1. 3C-SiC (F-43m), +4.5% biaxial strain in the (001) plane: PBE+D3 average high-frequency dielectric constant 7.196, directionally averaged long-wavelength refractive index 2.683, Δn (ne − no) -0.062; vs measured: unstrained SiC (3C (β), F-43m): refractive index 2.63 (at 671 nm, approximate); unstrained SiC (3C, F-43m): electronic permittivity 6.52; unstrained SiC (hexagonal (synthetic moissanite), P63mc): size of the birefringence 0.043 (single crystal, at 589 nm)
2. GeSiCSn (P3m1), at 16 GPa: DFT-PBEsol relative volume variation -12.87 %
3. MgCdZnO3 (Cmc21): DFT-PBEsol calculated minimum direct band gap 0.930 eV
4. PHF2 (P212121): HSE06@PBE calculated E_gap 4.22 eV
5. AgNiSn (I4/mmm): PET-OMat-S (machine-learned potential) shear modulus (VRH average) 35.68 GPa, Hill Young's modulus EH 96.07 GPa, second-order elastic constant C11 137.4 GPa, second-order elastic constant C12 100.4 GPa, second-order elastic constant C13 77.46 GPa, second-order elastic constant C33 151.8 GPa
6. Mg4Zn3O7 (R-3m), +1.5% uniaxial strain along [0001]: DFT (LDA) electron effective mass m* 0.28 m_e
7. Sr3Au2 (R-3), +2.25% shear strain between [0001] and [11-20]: DFT-PBE density of states N(E) averaged over approximately EF ± 0.4 eV 0.660 states/eV per atom, strain energy 0.571 meV per atom, tangential stress 0.242 GPa
8. Ni3PdGe4 (Pm), +3% shear strain between [001] and [010]: SevenNet-0 (machine-learned potential) strain energy 1.242 meV per atom, tangential stress 0.914 GPa
9. In2Ga5AlN8 (Cm), +3% biaxial strain in the (100) plane: GFN1-xTB (tight binding) V/N 14.4 Å³ per atom
10. Au2Ge (Fd-3m): PET-OMat-S (machine-learned potential) heat of formation 0.19 eV atom⁻¹
11. rhombohedral Bi2Te3 (R-3m): rev-vdW-DF2 V/N 34.8 Å³ per atom; vs measured: volume 33.87 Å³/atom (diffraction)
12. Hg5STe4 (R3m): DFT (LDA) V/N 31.8 Å³ per atom
13. Ca2SnSb (Amm2): LAK density of states N(E) averaged over approximately EF ± 0.2 eV 0.529 states/eV per atom, ⟨vF⟩ 4.961 10⁵ m/s
14. TaV2 Laves phase (Fd-3m): DFT-PBE cell parameter a 7.132 Å, mass per unit volume 10.36 g/cm³, mean NN distance 2.667 Å; vs measured: a = 7.16 Å (MgCu2 type, neutron diffraction)
15. NaCl-type hafnium(IV) carbide: TPSS calculated E_gap 0.00 eV
16. RuFe5Pt2 (Cmmm): DFT (LDA) net magnetic moment μ 1.57 μB/atom